Calculated properties

Measurements on Al2O3 (α, R-3c) find a band gap of 8.8 eV (direct). According to WC, post-perovskite Al2O3 has a calculated minimum direct band gap of 4.574 eV.

According to DD-r²SCANH, CsTaF6 [R-3, #148] has a calculated minimum direct band gap of 13.05 eV.

At the evGW0@PBEsol level, HgGaBr4 [P-1] shows a calculated minimum direct band gap of 4.468 eV.

At the PBEsol+U level, Mg2Hg3SeSTe3 [C2221, #20] shows a calculated minimum direct band gap of 0.236 eV.

At the RS-DDH level, TiGe2O6 [P-31m, #162] shows a calculated minimum direct band gap of 4.191 eV.

According to LDA, Rh4Sb4SeS3 [R3, #146] ((0001) biaxial strain, ε = -1.5%) has a calculated minimum direct band gap of 1.078 eV.

At the r²SCAN level, Ge6SSe4Te [Cm, #8] (under an applied pressure of 1.5 GPa) shows a calculated minimum direct band gap of 0.415 eV.

As measured, Ga2AlN3 (alloy, P63mc) has a band gap of 4.09 eV (film, photoluminescence peak). At the HSE06 level, Ga2AlN3 [P3m1, #156] (+2% biaxial strain parallel to (0001), zero out-of-plane strain) shows a calculated minimum direct band gap of 3.564 eV, an elastic strain energy of 13.61 meV per atom and an average in-plane stress (σxx + σyy)/2 (tensile > 0) of 9.463 GPa.

According to HISS, C6H6IP [P21/m, #11] has a calculated minimum direct band gap of 4.089 eV and a harmonic mean of the directional hole effective masses of 2.819 m_0.

In the lab, CdZn3O4 (alloy, P63mc) shows a band gap of 2.46 eV (film, near-band-edge luminescence). At the LDA level, CdZn3O4 [Cm] shows a calculated minimum direct band gap of 0.265 eV.

According to HSE06, NaZnAs [P63/mmc, #194] has a calculated minimum direct band gap of 1.231 eV and a harmonic mean of the directional hole effective masses of 0.164 m_0.

At the HSEsol level, a sheet of SnInBiTe4 shows a calculated minimum direct band gap of 1.019 eV.